{"formula": "CsCl-type AlCo", "xc": "DFT-PBE", "remark": "without LO-TO splitting", "maximum zone-center phonon frequency (no LO-TO splitting) [cm^-1]": 334}
{"formula": "Al2CuRu", "sg": "P4/mmm", "xc": "DFT-PBEsol", "remark": "without LO-TO splitting", "maximum zone-center phonon frequency (no LO-TO splitting) [cm^-1]": 413}
{"formula": "fluorite CaF2", "case": "external pressure of 16 GPa", "xc": "PET-OMAD-S (machine-learned potential)", "remark": "without LO-TO splitting", "maximum zone-center phonon frequency (no LO-TO splitting) [cm^-1]": 395, "experiment": "CaF2 (fluorite, Fm-3m) at ambient pressure: highest zone-centre phonon = 323 cm⁻¹ (single crystal, 300 K, Raman spectroscopy)"}
{"formula": "AlTi", "sg": "P-3m1", "xc": "DFT-PBEsol", "remark": "without LO-TO splitting", "maximum zone-center phonon frequency (no LO-TO splitting) [cm^-1]": 348}
{"formula": "PdAuSnSb", "sg": "P3m1", "xc": "DFT-PBEsol", "remark": "without LO-TO splitting", "maximum zone-center phonon frequency (no LO-TO splitting) [cm^-1]": 187}
{"formula": "cubic CdF2", "xc": "DFT-PBEsol", "remark": "without LO-TO splitting", "maximum zone-center phonon frequency (no LO-TO splitting) [cm^-1]": 304, "experiment": "highest zone-centre phonon = 315 cm⁻¹ (300 K, Raman scattering)"}
{"formula": "B2 LaMg", "case": "ε_[001] = -1%, uniaxial", "xc": "DFT (LDA)", "remark": "without LO-TO splitting", "maximum zone-center phonon frequency (no LO-TO splitting) [cm^-1]": 209}
{"formula": "SeZn", "case": "external pressure of 2 GPa", "xc": "PET-OMAD-S (machine-learned potential)", "remark": "without LO-TO splitting", "maximum zone-center phonon frequency (no LO-TO splitting) [cm^-1]": 219, "experiment": "SeZn (zinc blende, F-43m) at ambient pressure: highest zone-centre phonon = 205 cm⁻¹ (powder, 300 K, Raman scattering)"}
{"formula": "GaIn3P4", "sg": "P-4m2", "xc": "DFT-PBEsol", "remark": "without LO-TO splitting", "maximum zone-center phonon frequency (no LO-TO splitting) [cm^-1]": 342}
{"formula": "LiF", "sg": "Fm-3m", "case": "+1% uniaxial strain along [001]", "xc": "DFT-PBEsol", "remark": "without LO-TO splitting", "maximum zone-center phonon frequency (no LO-TO splitting) [cm^-1]": 323, "experiment": "unstrained LiF (Fm-3m): highest zone-centre phonon = 305.2 cm⁻¹"}
{"formula": "rocksalt LaP", "xc": "DFT (LDA)", "remark": "without LO-TO splitting", "maximum zone-center phonon frequency (no LO-TO splitting) [cm^-1]": 176}
{"formula": "hexagonal close-packed Y", "case": "external pressure of 1 GPa", "xc": "PET-OMAD-S (machine-learned potential)", "remark": "without LO-TO splitting", "maximum zone-center phonon frequency (no LO-TO splitting) [cm^-1]": 126}